Computed values

lanthanum hafnium oxide pyrochlore by DFT-r2SCAN => V/N 14.2 A^3/atom
Ba4RuO5 [Immm] by DFT-r2SCAN => V/N 19.1 A^3/atom
LiTl11Pa4F32 [Amm2] by PBE0 => V/N 19.1 A^3/atom
Cs3SbO3 [P213] by r2SCAN+rVV10 => V/N 26.7 A^3/atom [lab value: volume 27.24 Å³/atom (293 K, diffraction)]
AgSbTeO6 [P312] by DFT-r2SCAN => V/N 13.8 A^3/atom
NaSr3SbO6 [C2] by DFT-r2SCAN => V/N 16.8 A^3/atom
Rb2HgCd2Te4 [Ibam] by r2SCAN+rVV10 => V/N 36.1 A^3/atom
sodium yttrium bromide (Na3YBr6) [P21/c] by DFT-r2SCAN => V/N 29.6 A^3/atom
RuOsSi2 [P21] by DFT-r2SCAN => V/N 13.2 A^3/atom
BaHgCd2GeS6 [Cc] by DFT-HSE06 => V/N 27.0 A^3/atom
LuZn(PO4)(SO4) [I-4m2] by DFT-r2SCAN => V/N 11.1 A^3/atom
Zr2Rh3Ir3Au4 [P-3m1] by DFT-r2SCAN => V/N 16.1 A^3/atom